Computed values

wurtzite aluminum nitride (P6$_3$mc), at 6 GPa | PBEsol | bulk modulus: 225 GPa [measured: AlN (wurtzite, P63mc) at ambient pressure: bulk modulus = 209.5 GPa (derived from measured elastic constants)]
tetragonal MgCuAs (P4/nmm) | PBEsol | N(E) within ~0.2 eV of E$_F$: 0.346 states/eV per atom
cubic lithium sulphide, +3% shear strain between [110] and [001] | PBEsol (remark: without LO-TO splitting) | ω$_{max}$(Γ): 390 cm⁻¹ [measured: unstrained Li2S (Fm-3m): highest zone-centre phonon = 373 cm⁻¹ (powder, Raman spectroscopy)]
Cd4SeTe3 (P-4m2) | PBEsol0 | computed energy band gap: 1.9 eV
hexagonal Pt$_5$Ca (P6/mmm) | revPBE | formation energy per atom: -0.5 eV atom⁻¹
Al3P2As (P3m1) | PET-OMat-S (machine-learned potential) | volume per atom: 22 A^3/atom
hexagonal SnIn$_2$Au (P$\bar{6}$m2) | PBE | formation energy per atom: 0.0 eV atom⁻¹
A15 niobium stannide | PBEsol | formation energy per atom: -0.2 eV atom⁻¹ [measured: NbSn0.3333 (alloy, Pm-3n): formation enthalpy = -21.59 kJ/mol, or -0.1678 eV/atom (298 K, Knudsen effusion mass spectrometry at high temperature)]
TiAlRu2 (P4/mmm) | r²SCAN | volume per atom: 14 A^3/atom
cubic SnPdMgCu (F$\bar{4}$3m) | LDA | N(E) within ~0.2 eV of E$_F$: 0.240 states/eV per atom | average Fermi velocity: 11.24 10⁵ m/s | G$_{VRH}$: 31.72 GPa | Hill-averaged Young's modulus: 87.55 GPa | C11: 134.4 GPa | C12: 115.0 GPa
tetragonal lead dihydride (P4$_2$/mnm) | HSE03 | computed energy band gap: 0.0 eV
tetragonal ZrTi$_2$C$_3$ (I4/mmm) | PBEsol | bulk modulus: 247 GPa